Computed values

* PbS3Sn (R3m), In_Pb, ε_biaxial = +0.8%, strain plane (0001) in the ordered-cell basis, In doping level 14.3%: rev-vdW-DF2 lattice constant a 3.858 Å, lattice constant c 29.33 Å, mean distance from the doped site to its 3 nearest neighbours 2.409 Å, change in volume per atom 3.103 %
* Cl2INa3 (P-3m1), (11-20) surface, 8.5 Å slab: PBE surface energy 0.21 J/m²
* MgCdIn4O8 (F-43m), neutral O vacancy (next to 1 Cd and 3 In), 28-atom cell, from the pure elements: RPBE (remark: doubtful: it includes the strain energy of another functional's geometry) defect formation energy 2.94 eV
* cristobalite-like GeSe2 (I-42d), (110) surface, 10.2 Å film: HSE06@PBE electron affinity 4.39 eV
* Nb4WCN4 (P3m1), neutral Nb vacancy (site 2 of 4), 40-atom cell, from the pure elements: PBEsol defect formation energy 4.15 eV
* In2Ga4AsN5 (Cm): PET-OMat-S (machine-learned potential) shear modulus (Hill average) 60.13 GPa, Young's modulus (Hill average) 154.0 GPa, highest zone-centre vibration of the computed cell 634.5 cm⁻¹, energy of mixing from InGa2N3 and InGa2As3 in the Cmc21 structure 139.0 meV/atom, Poisson's ratio (Hill average) 0.280, Vickers hardness (empirical estimate) 9.080 GPa
* FH4P (P63mc): PBE+D3(BJ) lattice constant a 5.773 Å, lattice constant c 9.428 Å, density 0.659 g/cm³, mean distance to the nearest neighbour 1.275 Å, mean distance from P to its 3 nearest neighbours 1.422 Å
* ordered Ca3Si0.75Ge0.25O (Pmm2): HSEsol (remark: doubtful: it includes the strain energy of another functional's geometry) energy of mixing from Ca3SiO and Ca3GeO in the Imma structure -0.252 meV/atom
* IrRhPt2O8 (Immm): PBE volume 11.0 Å³ per atom
* Pd3P2S8 (P-3m1), neutral P vacancy, 26-atom cell: PBE+D3(BJ) mean outward shift of the defect site's first shell of neighbours -0.461 Å, largest shift of a host atom 1.553 Å
* ordered In0.5Al0.5Sb (P3m1), (11-20) surface, 6.7 Å slab: revPBE (remark: doubtful: it includes the strain energy of another functional's geometry) surface energy 0.34 J/m²
* LiFeAs (lithium iron arsenide), film with its surfaces parallel to the (100) planes, approx. thickness 8 Å, Na instead of the outermost Li: PBE work function 3.23 eV
* AlGa2N3 (Imm2), (100) surface, 9.5 Å slab: r2SCAN mean distance to the nearest neighbour 1.867 Å, distance between the film's outermost nuclei 7.924 Å, shortest distance between two atoms 1.785 Å
* hexagonal gallium(III) phosphide, (11-20) surface, 3.8 Å slab: rSCAN electron affinity 3.86 eV [measured: GaP (F-43m): electron affinity = 4 eV (300 K)]
* Nb2O5 (niobia) (Pmmn), (010) surface, 19.3 Å slab: PBEsol electron affinity 4.71 eV [measured: Nb2O5 (phase not stated): electron affinity = 4.33 eV]
* ordered GaTe0.5Se0.5 (R3m), atomically thin sheet, 3-layer: HSE06@PBE calculated band gap 1.16 eV [measured: GaTe0.5Se0.5 (alloy, monoclinic, C2/m): band gap = 1.8 eV (nanostructure, photoluminescence)]
* ordered W0.125Mo0.875N (Pmm2): r2SCAN lattice constant a 2.846 Å, lattice constant b 11.42 Å, lattice constant c 4.929 Å
* Si5Sn (P3m1), (11-20) surface, film thickness: 4.0 Å, termination: H: PBE calculated band gap 2.06 eV
* cubic strontium disilicide, (001) surface, 6.6 Å slab: HSE06 work function 3.52 eV
* face-centered cubic thorium, (110) surface, 7.0 Å slab: WC (remark: doubtful) density of states within about 0.2 eV of the Fermi level 1.639 states/eV per atom
* ordered W0.75Mo0.25SeTe0.25S0.75 (Pm): r²SCAN+rVV10 (remark: doubtful: it includes the strain energy of another functional's geometry) energy of formation -0.69 eV per atom
* Ge3Si3N8 (R-3m), neutral N vacancy (next to 3 Ge and 1 Si), 28-atom cell: PBEsol calculated widest gap near the Fermi level 1.084 eV, calculated gap between filled and empty levels 0.000 eV
* CoCu2Ni5 (Pm): PET-OMat-S (machine-learned potential) volume 11.0 Å³ per atom
* In2Ga3AlAs6 (Pm): PBEsol lattice constant a 7.136 Å, lattice constant b 4.112 Å, lattice constant c 10.05 Å